Formula; Symmetry; System; Theory; Remark; Result; experimental value
ZrGeO4; I41/a; (001) surface, 7.9 Å film; HSE06; -; theoretical lowest direct band-gap energy E_dir 5.695 eV; -
PdPtSe2TeS; -; two-dimensional crystal; PBE; doubtful; EA 3.97 eV; -
Al3PAs2; Imm2; neutral point defect V(As), 30-atom host supercell; PBE; -; "theoretical largest energy gap near the Fermi level 0.770 eV; theoretical HOMO-LUMO energy gap ΔE_HL 0.023 eV"; -
SiP; C2/m; sheet, 3 layers; rVV10; -; VBM depth below vacuum 5.32 eV; -
HfZr3C4; Pm-3m; neutral Zr-on-Hf antisite, 32-atom cell; r2SCAN; -; "mean radial shift ⟨Δr⟩ of the defect's first neighbours (negative if inward) 0.014 Å; maximum atomic displacement in the host lattice 0.014 Å"; -
MgTe; Fm-3m; -; PET-OMAD-S (machine-learned potential); -; V/N 25.7 Å3/atom; MgTe (P63mc): volume = 32.42 Å³/atom (diffraction)
Mo2WSi6 (001) surface; C222; 13.2 Å thick; PBE; -; work function 4.18 eV; -
NiPtCo; P3m1; point defect Pd(Ni), Pd doping level: 25%; PBEsol; -; "DOS within ~0.4 eV of E_F 1.144 states/eV per atom; spin polarization near E_F -62.97 %; total spin moment per cell 10.69 μB; largest on-site spin moment 1.851 μB"; -
Pb3Se2Te (110) surface; I4/mmm; 6.2 Å thick; PBEsol; -; VBM depth below vacuum 4.35 eV; -
Zr2CN (110) surface; P4/mmm; 13.8 Å thick; PW91; -; DOS within ~0.2 eV of E_F 0.259 states/eV per atom; -
Sr5Ta2Nb2O15; P-3m1; -; PBEsol; -; V/N 13.1 Å3/atom; -
monoclinic HfO2 (001) surface; P21/c; 10.4 Å thick; PBEsol; -; surface energy γ 1.70 J/m2; -
Bi2Te3; R-3m; -; PBE+D3(BJ); -; V/N 33.6 Å3/atom; volume = 33.95 Å³/atom (diffraction)
γ-Y2Si2O7 (010) surface; -; 5.4 Å thick; PBE; -; VBM depth below vacuum 6.09 eV; -
HfZrCN; R3m; (11-20) surface, 6.5 Å film; PBE; doubtful; DOS within ~0.2 eV of E_F 0.495 states/eV per atom; -
ordered Mg0.5Zn0.5O (11-20) surface; P3m1; 4.9 Å thick; PBE0@PBE; -; theoretical band gap 4.76 eV; Mg0.5Zn0.5O (alloy): band gap = 4.5 eV (film, metastable solid solution)
Ba2N; R-3m; -; PBEsol; -; formation energy from the elements -0.53 eV/atom; -
BaSi (001) surface; Cmcm; 10.2 Å thick; PBE; -; work function 2.48 eV; -
CuYAsP; P4/nmm; -; PET-OMAD-S (machine-learned potential); without LO-TO splitting; highest optical phonon frequency at Γ 294 cm⁻¹; -
GeSi4; Imma; -; PBE; -; "theoretical largest energy gap near the Fermi level 0.496 eV; theoretical HOMO-LUMO energy gap ΔE_HL 0.496 eV"; Si0.8Ge0.2 (alloy, amorphous): optical gap = 1.62 eV (film, hydrogenated (a-Si1-xGex:H), glow discharge)
HfCaO2Te (100) surface; I4mm; 7.6 Å thick; PBE; -; surface energy γ 0.53 J/m2; -
ordered ZnSe0.2Te0.8; R3m; -; r2SCAN+D3(BJ); -; hole effective mass (harmonic mean over directions) 0.245 m0; -
FeHf6Sb2; P-62m; -; PBE; -; V/N 20.7 Å3/atom; -
GaSb (001) surface; Pa-3; 11.3 Å thick; LDA; doubtful: it includes the strain energy of another functional's geometry; surface energy γ 0.52 J/m2; -